DFT results

PBE gives KLaHf2O6 in P4/mmm a volume of 14 Å³/atom.
PBEsol gives In3GaSbAs3 in Pmm2 a volume of 28 Å³/atom.
LDA gives ScGaN2 in C2/m a volume of 10 Å³/atom.
RPBE predicts that CsCl-type ruthenium monosilicide in Pm-3m (ε_biax = +2% in the (001) plane) has a volume of 13 Å³/atom.
SevenNet-0 (machine-learned potential) predicts that β-Sn in I41/amd has a volume of 29 Å³/atom. Measurements on Sn (I41/amd) find a volume of 27.05 Å³/atom (diffraction).
GFN1-xTB (tight binding) predicts that LiMo3Se6 in P-3m1 (remark: doubtful: it relaxed to a cell whose proportions differ from the given one's by over 8%) has a volume of 19 Å³/atom.
r2SCAN predicts that Pd4GeSi3 in Pm (ε_biax = -2% in the (010) plane) has a volume of 15 Å³/atom.
LDA gives Mg5S3SeTe in Imm2 a volume of 25 Å³/atom.
vdW-DF-cx gives BaClBr in P4/nmm a volume of 31 Å³/atom.
PBE gives Ta5NbN3 in Cm (+2% biaxial strain in the (001) plane) a volume of 14 Å³/atom.
PW91 predicts that δ-hafnium nitride has a volume of 12 Å³/atom. In experiments on HfN (Fm-3m), the volume is 11.53 Å³/atom (diffraction).
MACE-MPA-0 (machine-learned potential) predicts that SrPbSn2O6 in I-42m has a volume of 14 Å³/atom.
PBEsol predicts that TiCoCuAl in P4mm has a volume of 13 Å³/atom.
PBEsol predicts that Al2TaNbS8 in C2 (ε_biax = +1.5% in the (001) plane) has a volume of 25 Å³/atom.
r2SCAN gives BaSrHfNbO6 in F-43m a volume of 14 Å³/atom.
LDA predicts that Cd2Zn3S3Se2 in R3m (uniaxial [0001] strain of +3%) has a volume of 22 Å³/atom.
SevenNet-l3i5 (machine-learned potential) gives NbSi7C8 in R3m a volume of 11 Å³/atom.
PBE gives AgCuAl in I4mm a volume of 15 Å³/atom.
PBE gives Fe9Pt2Co in P4/mmm a volume of 13 Å³/atom.
PBE+U gives Sr4Cr6MoO16 in C2 a volume of 18 Å³/atom.
PBE gives Ba2PtAuAs2 in P-6m2 (ε_biax = -0.75% in the (11-20) plane) a volume of 27 Å³/atom.
r2SCAN predicts that Sn2ZnO3 in C2/m (ε_biax = +1% in the (001) plane) has a volume of 17 Å³/atom.
PET-OMAD-S (machine-learned potential) predicts that Ta6AlGeC4 in P-6m2 has a volume of 13 Å³/atom.
PET-OMat-S+D3(BJ) (machine-learned potential) predicts that In2GaAlN4 in Pc (ε_biax = -0.8% in the (001) plane) has a volume of 13 Å³/atom.